Q: What does HSE06 hybrid DFT give for a neutral selenium antisite on the hafnium site (SeHf) (next to 2 S and 4 Se) in a sheet of HfSSe (supercell of 36 atoms)?
A: The theoretical max. energy gap near E_F is 1.818 eV and the theoretical HOMO-LUMO gap is 1.818 eV.

Task: estimate the SCAN0 result for As substituting for S (4-fold site) in MgMnBi2S4Br2 (C2/m) (1 in 12) (remark: not the ground state; doubtful).
Answer: theoretical max. energy gap near E_F 1.479 eV

Task: estimate the mBJ result for theta-Al2O3.
Answer: theoretical max. energy gap near E_F 6.631 eV and theoretical HOMO-LUMO gap 6.631 eV
As measured, it has a band gap of 7.4 eV (θ).

Q: What does HSE06 hybrid DFT give for Ga substituting for Ta (site 1 of 2) in BiTaO4 (P-1) (1 in 4)?
A: The theoretical max. energy gap near E_F is 2.081 eV and the theoretical HOMO-LUMO gap is 1.686 eV.
As measured, undoped BiTaO4 (P-1) has a band gap of 3.06 eV (powder, UV-vis diffuse reflectance).

Q: What does MVS give for bismuth substituting for silicon (BiSi) in cubic Mg2Si (Fm-3m) (on 1 of 16 sublattice sites)?
A: The theoretical max. energy gap near E_F is 0.542 eV and the theoretical HOMO-LUMO gap is 0.000 eV.
In experiments on undoped Mg2Si (Fm-3m), the band gap is 0.79 eV.

Task: estimate the DSH result for InGa5S6 (P3m1).
Answer: theoretical max. energy gap near E_F 2.549 eV and theoretical HOMO-LUMO gap 2.549 eV

Task: estimate the DD-RSH-CAM+SOC result for sulfur substituting for selenium (SSe) (site 2 of 4) in wurtz-kesterite Li2Se4SnZn (on 1 of 16 sublattice sites).
Answer: theoretical max. energy gap near E_F 3.098 eV and theoretical HOMO-LUMO gap 3.098 eV
Measurements on undoped Li2Se4SnZn (monoclinic, Pc) find a band gap of 2.0 eV.

Task: estimate the HSE06 hybrid DFT result for phosphorus substituting for nickel (PNi) in Ni2O4Si spinel (on 1 of 8 sublattice sites).
Answer: theoretical max. energy gap near E_F 2.631 eV, theoretical HOMO-LUMO gap 2.631 eV, total spin magnetic moment of the cell 13 Bohr magnetons and largest atomic spin magnetic moment 1.736 Bohr magnetons